We ran PET-OMat-S (machine-learned potential) on B2AsSb in P-4m2 (under 4 GPa) and found that its lattice thermal conductivity (κxx + κyy + κzz)/3 at 300 K is 283.2 W m-1 K-1, its κL perpendicular to c at 300 K is 321.1 W m-1 K-1, its c-axis component of the lattice thermal conductivity tensor at 300 K is 207.4 W m-1 K-1 and its directionally averaged lattice thermal conductivity at 300 K without isotope scattering is 357.7 W m-1 K-1.

When Ga2AlSb3 in I-4m2 is calculated with PET-OMAD-S (machine-learned potential), the lattice thermal conductivity (κxx + κyy + κzz)/3 at 300 K is 27.94 W m-1 K-1, the κL perpendicular to c at 300 K is 29.85 W m-1 K-1 and the directionally averaged lattice thermal conductivity at 300 K without isotope scattering is 28.47 W m-1 K-1.

When Na3As-type lithium phosphide is calculated with GGA-PBEsol (remark: doubtful), the lattice thermal conductivity (κxx + κyy + κzz)/3 at 300 K is 3.277 W m-1 K-1, the κL perpendicular to c at 300 K is 3.333 W m-1 K-1, the c-axis component of the lattice thermal conductivity tensor at 300 K is 3.166 W m-1 K-1 and the directionally averaged lattice thermal conductivity at 300 K without isotope scattering is 3.298 W m-1 K-1.

When cubic double perovskite barium zinc tungstate (under 4 GPa) is calculated with PET-OMat-S (machine-learned potential), the lattice thermal conductivity (κxx + κyy + κzz)/3 at 300 K is 4.490 W m-1 K-1 and the directionally averaged lattice thermal conductivity at 300 K without isotope scattering is 4.528 W m-1 K-1.

When fluorite cadmium fluoride (-2% uniaxial strain parallel to [001]) is calculated with PET-MAD-S 1.6 (machine-learned potential), the lattice thermal conductivity (κxx + κyy + κzz)/3 at 300 K is 5.064 W m-1 K-1, the κL perpendicular to c at 300 K is 4.983 W m-1 K-1, the c-axis component of the lattice thermal conductivity tensor at 300 K is 5.228 W m-1 K-1 and the directionally averaged lattice thermal conductivity at 300 K without isotope scattering is 5.083 W m-1 K-1. In experiments on unstrained CdF2 (Fm-3m), the thermal conductivity is 4.3 W/(m K) (300 K) and the thermal conductivity is 4.4 W/(m K) (300 K, steady-state longitudinal heat flow).

We ran PET-OMat-S+D3(BJ) (machine-learned potential) on gallium arsenide and found that its lattice thermal conductivity (κxx + κyy + κzz)/3 at 300 K is 34.57 W m-1 K-1 and its directionally averaged lattice thermal conductivity at 300 K without isotope scattering is 35.28 W m-1 K-1. When it is measured, the thermal conductivity is 0.46 W/(cm K), or 46 W/(m K) (300 K).

When β-potassium bismuth sulfide is calculated with PET-OMAD-S (machine-learned potential), the lattice thermal conductivity (κxx + κyy + κzz)/3 at 300 K is 2.033 W m-1 K-1, the κL perpendicular to c at 300 K is 2.395 W m-1 K-1, the c-axis component of the lattice thermal conductivity tensor at 300 K is 1.308 W m-1 K-1 and the directionally averaged lattice thermal conductivity at 300 K without isotope scattering is 2.036 W m-1 K-1.

When perovskite potassium magnesium fluoride in Pm-3m ((001)-plane biaxial strain: +0.8%) is calculated with PET-OMAD-S (machine-learned potential), the lattice thermal conductivity (κxx + κyy + κzz)/3 at 300 K is 5.267 W m-1 K-1, the κL perpendicular to c at 300 K is 5.187 W m-1 K-1, the c-axis component of the lattice thermal conductivity tensor at 300 K is 5.426 W m-1 K-1 and the directionally averaged lattice thermal conductivity at 300 K without isotope scattering is 5.312 W m-1 K-1. Experimentally, unstrained KMgF3 (Pm-3m) has a thermal conductivity of 10 W/(m K) (295 K).